{"compound": "CoCu3", "space_group": "P-6m2", "method": "DFT-PBE", "formation energy [eV per atom]": 0.09}
{"compound": "Nb3TaCo12", "space_group": "P4/mmm", "method": "revPBE", "remark": "doubtful: it includes the strain energy of another functional's geometry", "formation energy [eV per atom]": -0.17}
{"compound": "TaRuC2", "space_group": "P4/mmm", "method": "PET-OMat-S (machine-learned potential)", "formation energy [eV per atom]": 0.15}
{"compound": "CuMgS2", "space_group": "P-6m2", "method": "MACE-MPA-0 (machine-learned potential)", "formation energy [eV per atom]": -0.57}
{"compound": "Hg2Mn2N", "space_group": "Cmmm", "method": "DFT-PBE", "formation energy [eV per atom]": 0.58}
{"compound": "Zr2Ni2GeSi", "space_group": "Pmn21", "method": "DFT (LDA)", "formation energy [eV per atom]": -0.94}
{"compound": "Nb3W3Al2", "space_group": "Pmm2", "method": "DFT (LDA)", "formation energy [eV per atom]": -0.15}
{"compound": "Ir6GeSi2", "space_group": "P-62m", "method": "MACE-MPA-0 (machine-learned potential)", "formation energy [eV per atom]": -0.20}
{"compound": "Ta3Ge", "space_group": "Pm-3m", "method": "PET-OMat-S (machine-learned potential)", "formation energy [eV per atom]": -0.06}
{"compound": "PtSTe", "space_group": "R3m", "method": "r²SCAN+D3(BJ)", "formation energy [eV per atom]": -0.04}
{"compound": "LaSb5O12", "space_group": "R-3m", "method": "MACE-MPA-0 (machine-learned potential)", "formation energy [eV per atom]": -1.90}
{"compound": "Hg2SSe", "space_group": "Cm", "method": "r²SCAN+D4", "remark": "doubtful: it includes the strain energy of another functional's geometry", "formation energy [eV per atom]": -0.22}
{"compound": "Cu2AlGaO4", "space_group": "Imm2", "method": "DFT (LDA)", "remark": "doubtful: it includes the strain energy of another functional's geometry", "formation energy [eV per atom]": -2.02}
{"compound": "Sc4Sb2O", "space_group": "I4/mmm", "method": "DFT-PBE", "formation energy [eV per atom]": -1.42}
{"compound": "CdZn3S3Se", "space_group": "Pm", "method": "WC", "remark": "doubtful: it includes the strain energy of another functional's geometry", "formation energy [eV per atom]": -0.73}
{"compound": "HfCo6Ge3Si3", "space_group": "P-6m2", "method": "PET-OMat-S (machine-learned potential)", "formation energy [eV per atom]": -0.47}
{"compound": "NaCdBO3", "space_group": "C2/c", "method": "LAK", "remark": "doubtful: it includes the strain energy of another functional's geometry", "formation energy [eV per atom]": -2.08}
{"compound": "HfZrN2", "space_group": "P4/nmm", "method": "DFT-PBE", "formation energy [eV per atom]": -1.76}
{"compound": "IrNi3Ge2Si2", "space_group": "Pm", "method": "DFT-PBE", "formation energy [eV per atom]": -0.43}
{"compound": "Zn2InScO5", "space_group": "P63/mmc", "method": "SevenNet-l3i5 (machine-learned potential)", "formation energy [eV per atom]": -2.01}
{"compound": "Sr2HfTiO6", "space_group": "C2/m", "method": "DFT-PBE", "remark": "doubtful: it includes the strain energy of another functional's geometry", "formation energy [eV per atom]": -3.21}
{"compound": "NaMgF3", "space_group": "Pnma", "method": "r²SCAN+rVV10", "formation energy [eV per atom]": -3.55, "experimental value": "formation enthalpy -1716 kJ/mol (298 K)"}
{"compound": "In2AlSbAs2", "space_group": "P3m1", "method": "DFT-PBEsol", "formation energy [eV per atom]": -0.17}
{"compound": "CrReS6", "space_group": "P4/m", "method": "MACE-MPA-0 (machine-learned potential)", "formation energy [eV per atom]": -0.03}
{"compound": "MoReS4", "system": "two-dimensional (2D) nanosheet", "method": "DFT-PBE", "formation energy [eV per atom]": -0.58}
{"compound": "Sc3SnC", "space_group": "Pm-3m", "method": "PET-MAD-S 1.6 (machine-learned potential)", "formation energy [eV per atom]": -0.92}
{"compound": "Co2Cr3NiO8", "space_group": "R-3m", "method": "PBE+U", "formation energy [eV per atom]": -1.89}
{"compound": "HfZrO4", "space_group": "R-3m", "method": "DFT-r2SCAN", "remark": "doubtful: it includes the strain energy of another functional's geometry", "formation energy [eV per atom]": -3.79}
{"compound": "ThPb3", "space_group": "Pm-3m", "method": "DFT-r2SCAN", "formation energy [eV per atom]": -0.33}
{"compound": "Zn2SnSiO6", "space_group": "R3", "method": "DFT-PBE", "remark": "doubtful: it includes the strain energy of another functional's geometry", "formation energy [eV per atom]": -1.77}
{"compound": "TiZr2O6", "space_group": "P-3m1", "method": "DFT (LDA)", "remark": "doubtful: it includes the strain energy of another functional's geometry", "formation energy [eV per atom]": -3.59}
{"compound": "GeAsSe", "system": "two-dimensional (2D) nanosheet", "method": "revPBE", "remark": "doubtful: it includes the strain energy of another functional's geometry", "formation energy [eV per atom]": -0.19}